Simulation summary

| formula | symmetry | theory | volume [Å3/atom] | experiment |
|---|---|---|---|---|
| rock-salt YP | Fm-3m | r²SCAN+rVV10 | 23 | volume = 22.57 Å³/atom (diffraction) |
| K5NaNi5(P2O7)4 | P1, no. 1 | r²SCAN+U | 13 | - |
| LaMnPN | P4/nmm | r2SCAN | 19 | - |
| FeGa2Al6 | P-1 | r2SCAN | 16 | - |